Simulation summary

Li1 Mn1 O4 P1 (P-42₁m, tetragonal) | PBEsol (remark: not the ground state) | magnetic moment 0.71 μB/atom
CeC₃O₆H₃ (R3m, rhombohedral), (0001) biaxial strain, ε = -1% | r2SCAN | magnetic moment 0.08 μB/atom
Fe5 Ir1 Rh4 (P4/m, tetragonal) | SCAN | magnetic moment 2.20 μB/atom
Cr1 Cu2 S4 Sn1 (I-42m, tetragonal) | PBE | magnetic moment 0.26 μB/atom
Mn1 V1 Zr1 (Imma, orthorhombic), constrained to the ZrNbMn lattice | r2SCAN+rVV10 (remark: doubtful) | magnetic moment 0.12 μB/atom
Ca1 O6 Ru2 Sr1 (P4/mmm, tetragonal) | PBE | magnetic moment 0.40 μB/atom
Mn1 S2 Zn1 (Cm, monoclinic) | mBJ | magnetic moment 0.00 μB/atom
D019 Fe₃Sn, FM | revPBE | magnetic moment 1.74 μB/atom [observed: Fe3Sn (P63/mmc): saturation moment per atom 1.7 μB (single crystal, 2 K, SQUID magnetometry)]
Li1 Na1 O10 V4 (Pm, monoclinic) | PBE+U | magnetic moment 0.12 μB/atom
Al1 Co2 Fe1 (Cmmm, orthorhombic), 67% unlike-species pairs, Cmmm ordering | PBE | magnetic moment 1.24 μB/atom [observed: Al1 Co2 Fe1 (Fm-3m): saturation moment per atom 1.317 μB]
Cu6 Mn1 O4 (P4₂/nmc, tetragonal) | PBE+U | magnetic moment 0.46 μB/atom
Pt3 Se8 V1 (P-3m1, trigonal), [1-100] axis strained uniaxially by -1% | optB86b-vdW | magnetic moment 0.13 μB/atom
Ba2 Ca3 Co2 Sb6 (Pbam, orthorhombic) | PBE | magnetic moment 0.20 μB/atom
CoVS2Se2 (P-6m2) | r2SCAN+rVV10 | magnetic moment 0.16 μB/atom
Mn2Co4GeSb (R-3m) | r2SCAN | magnetic moment 1.37 μB/atom
L12 MnPd₃ | PW91 | magnetic moment 1.14 μB/atom
Se4 Sn1 V1, nanosheet, +2% in-plane uniaxial strain perpendicular to the shortest lattice vector, other dimensions fixed | PBE (remark: doubtful) | magnetic moment 0.13 μB/atom
Co1 Fe1 (R-3m, rhombohedral) | WC | magnetic moment 2.03 μB/atom [observed: Co1 Fe1 (Pm-3m): saturation moment per atom 2.5 μB (0 K)]
Ir1 O8 Ru2 Ti1 (Pmmm, orthorhombic), constrained to the HfRu₂IrO₈ lattice | PBE | magnetic moment 0.02 μB/atom
Al2 Ni1 Ti1 (I4/mmm, tetragonal), [001] axis strained uniaxially by +4.5% | PBEsol | magnetic moment 0.00 μB/atom
Fe2 Na1 O3 (P-3m1, trigonal), [1-100] axis strained uniaxially by -0.75% | PBE (remark: not the ground state) | magnetic moment 1.50 μB/atom
Fe2 Ni1 Pt1 (R3m, rhombohedral) | PBEsol (remark: doubtful) | magnetic moment 1.57 μB/atom
Bi2 Fe1 O6 Sc1 (R3, rhombohedral), strained +2.25% in shear between [11-20] and [0001] | PBEsol (remark: not the ground state) | magnetic moment 0.50 μB/atom
Cu2Cr3SbO8 (R-3m) | r2SCAN | magnetic moment 0.00 μB/atom